Formula  Space group  System  Functional  Remark  Result  experiment
CdHgSe3Zn  P3m1, no. 156  -  DFT-PBE  -  volume 28.0 Å³ per atom  -
L21 Au2InLu  -  -  DFT-PBE  without LO-TO splitting  top optical phonon 110 cm⁻¹  -
HfPdTe4  P2/m  -  rVV10  -  energy of formation -0.43 eV per atom  -
PrNi2Sb2  I4/mmm  -  DFT-r2SCAN  not the ground state  density of states within about 0.2 eV of the Fermi level 1.346 states/eV per atom; spin polarisation near the Fermi level 66.75 %; largest spin moment on one atom 2.384 μB  -
CHfNV  P4/mmm, no. 123  +2% (001) biaxial strain  DFT-r2SCAN  doubtful  net moment 0.41 μB per atom  -
ordered SnS0.25Se0.25Te0.5  Pm, no. 6  -  PET-OMat-S (machine-learned potential)  doubtful: it includes the strain energy of another functional's geometry  energy of formation -0.35 eV per atom  -
InN  F-43m  -  SevenNet-l3i5 (machine-learned potential)  -  shear modulus (Hill average) 46.25 GPa; Young's modulus (Hill average) 123.6 GPa; energy relative to the wurtzite structure 20.03 meV/atom; Poisson's ratio (Hill average) 0.336; Vickers hardness (empirical estimate) 6.983 GPa; longitudinal speed of sound in a polycrystal 5.327 km/s  InN (P63mc): nanoindentation hardness 8.8 GPa (295 K, nanoindentation on the basal faces)
Cu5Mg3O8  Pm, no. 6  -  DFT-PBE  -  density of states within about 0.4 eV of the Fermi level 0.799 states/eV per atom; spin polarisation near the Fermi level -21.42 %; largest spin moment on one atom 0.390 μB  -
Li2NPPb  P4/mmm, no. 123  -  DFT-PBE  -  density of states within about 0.2 eV of the Fermi level 0.522 states/eV per atom; shear modulus (Hill average) 34.70 GPa; Young's modulus (Hill average) 88.22 GPa; elastic constant C11 125.7 GPa; elastic constant C12 40.79 GPa; elastic constant C13 28.49 GPa  -
MgN2Sn  R3m, no. 160  +3% axial strain along [0001] at fixed cross-section  SevenNet-0+D3(BJ) (machine-learned potential)  without LO-TO splitting  top optical phonon 619 cm⁻¹  -
AlAs6In5  Cm, no. 8  -1.5% uniaxial deformation along [100]  DFT-PBE  -  calculated band gap 0.00 eV  -
bcc Fe  Im-3m  -1% biaxial strain in the (001) plane  DFT-PBE  -  density 8.254 g/cm³; mean distance to the nearest neighbour 2.444 Å; shortest distance from Fe to its first shell of neighbours 2.444 Å; longest distance from Fe to its first shell of neighbours 2.444 Å; strain normal to the (001) plane 1.054 %  unstrained Fe (alpha, Im-3m): density 7.874 g/cm³
LiO4PZn  I-4, no. 82  -2% uniaxial deformation along [001]  DFT-PBEsol  -  mean transverse strain 0.869 %  -
CrNbS4  -  nanosheet, in the unit cell of CrNbSe4  DFT-PBE  -  net moment 0.48 μB per atom  -
MgCaO2  Pmn21  -  MACE-MPA-0 (machine-learned potential)  -  bulk modulus 83 GPa  -
NaNi4ScSi2  P-6m2, no. 187  -  DFT-PBEsol  -  density of states within about 0.2 eV of the Fermi level 0.576 states/eV per atom  -